PBEsol run on CsCl-type CsBr, pressure: 2 GPa (remark: without LO-TO splitting) finished: highest-frequency Γ mode without LO–TO splitting = 91 cm^-1; vs experiment: CsBr (Pm-3m) at ambient pressure: highest zone-centre phonon 76.39 cm⁻¹ (measured phonon dispersion)
PBE run on rock-salt CaS in Fm-3m, at 3 GPa (remark: without LO-TO splitting) finished: highest-frequency Γ mode without LO–TO splitting = 239 cm^-1; vs experiment: CaS (Fm-3m) at ambient pressure: highest zone-centre phonon 229 cm⁻¹ (single crystal, infrared reflection)
PBEsol run on w-BN, +0.75% [11-20]/[0001] shear strain (remark: without LO-TO splitting) finished: highest-frequency Γ mode without LO–TO splitting = 1117 cm^-1; vs experiment: unstrained BN (hexagonal, AA' stacking, P63/mmc): highest zone-centre phonon 1367 cm⁻¹ (infrared spectroscopy)
LDA run on TiRuIrAl in F-43m (remark: without LO-TO splitting) finished: highest-frequency Γ mode without LO–TO splitting = 334 cm^-1
PET-OMAD-S (machine-learned potential) run on GaAlP2 in I-42d (remark: without LO-TO splitting) finished: highest-frequency Γ mode without LO–TO splitting = 431 cm^-1
PBEsol run on purple plague (AuAl2) in Fm-3m (remark: without LO-TO splitting) finished: highest-frequency Γ mode without LO–TO splitting = 264 cm^-1
PBEsol run on NaCl-type SrS (remark: without LO-TO splitting) finished: highest-frequency Γ mode without LO–TO splitting = 186 cm^-1; vs experiment: zone-centre TO phonon 185 cm⁻¹
PET-MAD-S 1.6+D3(BJ) (machine-learned potential) run on α-AlF3 in R-3c, pressure: 5 GPa (remark: without LO-TO splitting) finished: highest-frequency Γ mode without LO–TO splitting = 698 cm^-1